First-principles data

When CaPb$_{2}$Zr$_{3}$O$_{9}$ [#99] is calculated with PBEsol, the calculated minimum direct band gap is 3.109 eV. When Sr3PCl3 [Pm-3m] is calculated with PBE, the calculated minimum direct band gap is 1.567 eV. When Pb2SnHfO6 [R3m] is calculated with HSE06@PBE (remark: doubtful: the step to a band edge, which was taken from another method's bands, may not hold here), the calculated minimum direct band gap is 4.538 eV. We ran PBE on BaBe$_{3}$O$_{4}$ [#190] (on the lattice of SrBe3O4) and found that its calculated minimum direct band gap is 4.546 eV. We ran PBEsol on AlGaN2 [Pmc21] and found that its calculated minimum direct band gap is 2.984 eV. When LaLuAl$_{2}$O$_{6}$ [#123] is calculated with PBE, the calculated minimum direct band gap is 3.673 eV. When K4CdP2 [R-3m] is calculated with HSE06@PBE, the calculated minimum direct band gap is 1.773 eV. When Al2AsSb [R3m] is calculated with revPBE+D3(BJ), the calculated minimum direct band gap is 0.549 eV. We ran PBEsol on ScAlIn$_{2}$N$_{4}$ [#10] (+2% biaxial strain in the (001) plane, other dimensions held) and found that its calculated minimum direct band gap is 1.038 eV. We ran GW (G0W0@PBE) on calcite-type gallium borate (-1.5% uniaxial strain along [1-100]) and found that its calculated minimum direct band gap is 6.649 eV. When a 2D sheet of copper tungsten sulfide (+1% uniaxial strain in its plane, at right angles to a shortest lattice vector) is calculated with HSE06, the calculated minimum direct band gap is 2.941 eV. When BiSbS$_{3}$ [#12] is calculated with HSEsol, the calculated minimum direct band gap is 1.032 eV. When ordered Ge$_{0.25}$Si$_{0.75}$O$_{2}$ [#5] (-1% uniaxial strain along [001]) is calculated with LDA, the calculated minimum direct band gap is 4.665 eV. We ran PBE0 on Li$_{2}$SbNbO$_{6}$ [#148] and found that its calculated minimum direct band gap is 5.695 eV. When B$_{2}$NP [#156] (+2% biaxial strain in the (11-20) plane, other dimensions held) is calculated with HSE06@PBE, the calculated minimum direct band gap is 1.507 eV. We ran PBE+D4 on Cd2SSe [P3m1] (+0.5% biaxial strain in the (0001) plane) and found that its calculated minimum direct band gap is 0.606 eV. In experiments on GaP (wurtzite, P63mc), the band gap is 2.13 eV (nanostructure, 4 K). When wurtzite gallium phosphide [#186] (+1.6% biaxial strain in the (10-10) plane) is calculated with PBE, the calculated minimum direct band gap is 1.256 eV. When Ba2TiSnO6 [Pmm2] (-0.8% uniaxial strain along [001]) is calculated with PBEsol, the calculated minimum direct band gap is 2.461 eV. We ran PBEsol0 on Bi3AlO6 [R3] and found that its calculated minimum direct band gap is 4.058 eV. We ran GW (G0W0@PBE) on α-sodium hydroxide (started as Cmcm) and found that its calculated minimum direct band gap is 5.620 eV. We ran HSE06@PBE on a 2D sheet of lead(II) oxide and found that its calculated minimum direct band gap is 3.545 eV. We ran PBEsol on ordered W$_{0.5}$Mo$_{0.5}$O$_{3}$ [#103] (+2% biaxial strain in the (110) plane) and found that its calculated minimum direct band gap is 0.344 eV. We ran PBEsol on Hf$_{2}$Sn$_{2}$SeS$_{7}$ [#1] (+0.5% biaxial strain in the (001) plane) and found that its calculated minimum direct band gap is 0.321 eV. Experimentally, PbI2 (hexagonal, P-3m1) has a band gap of 2.3 eV (300 K, direct). We ran PBE on 6R-PbI2 [R-3m] and found that its calculated minimum direct band gap is 2.183 eV. When Ge5Si [P3m1] (at 1.5 GPa) is calculated with PBE0, the calculated minimum direct band gap is 1.852 eV. Experiment gives Rb2SnCl6 (Fm-3m) an optical gap of 4.42 eV (powder, diffuse reflectance). When vacancy-ordered double perovskite rubidium hexachlorostannate is calculated with r²SCAN, the calculated minimum direct band gap is 3.054 eV. We ran HSE06@PBE on Rb2PdCl4 [P4/mmm] and found that its calculated minimum direct band gap is 3.226 eV. We ran HSE06@PBE on Ge$_{2}$SiN$_{4}$ [#122] (+1% biaxial strain in the (001) plane) and found that its calculated minimum direct band gap is 4.037 eV. When Al2 Ga1 In1 Sb4 [P3m1, #156] ((0001) plane strained biaxially by -3%) is calculated with r²SCAN, the calculated minimum direct band gap is 0.555 eV. We ran PBEsol on ZrWO$_{5}$ [#107] (on the lattice of TiWO5) and found that its calculated minimum direct band gap is 1.448 eV. We ran PBE on HfZrTi$_{2}$O$_{8}$ [#8] (+1.12% shear strain between [010] and [100]) and found that its calculated minimum direct band gap is 2.952 eV. We ran PBEsol on InGa$_{2}$P$_{3}$ [#20] (on the lattice of InGa2As3) and found that its calculated minimum direct band gap is 0.460 eV.